Calculated properties

compound & symmetry & system & theory & remark & result & observed \\
\hline
C2N4O4Te3 & #15 & - & r2SCAN+D3(BJ) & - & mean distance from the Te site to its 2 nearest neighbours 1.972 Å & - \\
cerium fluorosulfide & #129 & - & PBEsol & - & spin polarisation near the Fermi level 95.60 %; largest spin moment on one atom 0.867 μB & - \\
Ni2VZrSi4 & #99 & - & PET-OMat-S (machine-learned potential) & - & volume 13.8 Å³/atom & - \\
Hf2TiO5 & Cmc21 & - & r2SCAN+D3(BJ) & - & largest spin moment on one atom 1.325 μB & - \\
RuGe4 & #152 & - & r2SCAN+rVV10 & doubtful: the average over energy may be far from the value at the Fermi level itself, and can even change the other way & density of states within about 0.4 eV of the Fermi level 0.400 states/eV per atom & - \\
AlZn2AgSc4 & #5 & - & PET-MAD-S 1.6 (machine-learned potential) & - & shear modulus (Hill average) 42.84 GPa; Young's modulus (Hill average) 107.7 GPa; highest zone-centre vibration of the computed cell 293.9 cm⁻¹; energy relative to the R-3m order -0.026 meV/atom; Poisson's ratio (Hill average) 0.257; longitudinal speed of sound in a polycrystal 5.211 km/s & - \\
PbZrMg2O6 & #146 & +1% (0001) biaxial strain & HSE06 & - & calculated band gap 3.88 eV & - \\
stannite Cu2ZnSiTe4 & I-42m & - & SCAN+rVV10 & - & formation energy -0.16 eV/atom & - \\
Nb5Ta4 & #164 & - & HSE06 & - & formation energy 0.00 eV/atom & - \\
LaSe5 & #63 & - & v2-sregTM & - & density of states within about 0.4 eV of the Fermi level 0.443 states/eV per atom & - \\
Cd3HfRh8 & P3m1 & - & PET-MAD-S 1.6 (machine-learned potential) & - & formation energy -0.23 eV/atom & - \\
Ta3Mn8Zn & P3m1 & - & PBEsol+DMFT & - & largest lasting moment of a d shell in the paramagnet 0.696 μB; largest instantaneous moment of a d shell 2.102 μB; mass enhancement of the quasiparticles 1.506 & - \\
Cu3YLa2O6 & #12 & +1.5% (001) biaxial strain & PBEsol & - & energy relative to the unstrained cell 2.357 meV/atom; mean in-plane stress, positive in tension 1.609 GPa & - \\
VHf2TaSi4 & Pmmm & - & r2SCAN & - & lattice constant a 3.650 Å; lattice constant b 4.581 Å; lattice constant c 7.534 Å; density 9.243 g/cm³; mean distance to the nearest neighbour 2.588 Å; shortest distance from V to its first shell of neighbours 2.530 Å & - \\
AuRb2K3O2Te & #115 & - & TM & - & calculated smallest direct gap 1.107 eV & - \\
BaMn2Ge2 & I4/mmm & - & WC & - & net magnetic moment 0.87 μB/atom & - \\
Re2Mo2S3Te5 & #156 & P = 1.5 GPa & r2SCAN & - & net magnetic moment 0.10 μB/atom & - \\
TiNiCoTa & #216 & - & MS2 & doubtful: the cells may be in different spin or electronic states, so their differences needn't come from the stated change & volume 13.9 Å³/atom & - \\
Al4Nb3 & #139 & - & PET-OMat-S (machine-learned potential) & without LO-TO splitting & highest zone-center phonon frequency 300 cm-1 & - \\
layered perovskite strontium orthotitanate & - & strained +3% in shear between [110] and [001] & SCAN & doubtful & hole mass (harmonic mean over directions) 1.509 m_e & - \\
LaFCl2 & #194 & -0.8% (0001) biaxial strain & HSE06+D3 & - & lattice constant a 4.125 Å; lattice constant c 13.17 Å; density 3.915 g/cm³; mean distance to the nearest neighbour 2.679 Å; shortest distance from Cl to its first shell of neighbours 2.976 Å; longest distance from Cl to its first shell of neighbours 2.976 Å & - \\
PdTi & #123 & - & PET-OMat-S (machine-learned potential) & - & volume 15.9 Å³/atom & PdTi (Pm-3m): volume 16.08 Å³/atom (diffraction) \\
Ni4Pt3Ge4 & #156 & - & r2SCAN & - & formation energy -0.27 eV/atom & - \\
Ag3Ni & #194 & - & SevenNet-l3i5 (machine-learned potential) & - & formation energy 0.18 eV/atom & - \\
V3Pb2O8 & #12 & - & r2SCAN & - & formation energy -2.26 eV/atom & - \\
Co4FePtNi12 & P-1 & -2% uniaxial strain along [100] & PBEsol & - & density of states within about 0.4 eV of the Fermi level 1.216 states/eV per atom; spin polarisation near the Fermi level -63.29 %; largest spin moment on one atom 2.713 μB; energy relative to the unstrained cell 4.250 meV/atom; uniaxial stress, positive in tension -6.225 GPa & - \\
MoTi4GeSi2 & #44 & +1.2% (001) biaxial strain & HSE06 & - & density of states within about 0.2 eV of the Fermi level 0.446 states/eV per atom; energy relative to the unstrained cell 2.594 meV/atom; mean in-plane stress, positive in tension 2.380 GPa & - \\
Ag4Bi3SbO4S4 & I4mm & - & HSE06 & - & calculated band gap 1.27 eV & - \\
Te2SeSO8 & #8 & uniaxial [010] strain of +1% & GW (G0W0@r2SCAN) & - & calculated band gap 4.50 eV & - \\
NbCrSi3C5 & P3m1 & - & PBEsol & - & density of states within about 0.2 eV of the Fermi level 0.339 states/eV per atom; spin polarisation near the Fermi level 19.52 %; largest spin moment on one atom 1.392 μB & - \\
Cu3Pt & #129 & +2.4% (001) biaxial strain & TM & - & density of states within about 0.2 eV of the Fermi level 0.474 states/eV per atom & - \\
GaAlS3 & #160 & - & HSE06+D3 & doubtful & hole mass (harmonic mean over directions) 0.609 m_e & - \\